Computed values

Compound & Symmetry & Functional & Remark & Calculated band gap [eV] & experiment \\
\hline
Cu2InScSe3S & P1 & r²SCAN-L & - & 1.07 & - \\
vacancy-ordered double perovskite cesium hafnium chloride & - & HSE & - & 5.18 & optical gap = 5.6 eV (powder, photoluminescence excitation maximum of the intrinsic 375 nm emission) \\
Pb2SeTe & Pmm2 & HSE & - & 0.85 & PbSe0.5Te0.5 (alloy, Fm-3m): band gap = 0.3 eV (300 K, optical gap) \\
SnGeSi6 & No. 111 & GGA-PBEsol & doubtful: the gap is so narrow that the bands may be crossed or inverted & 0.02 & - \\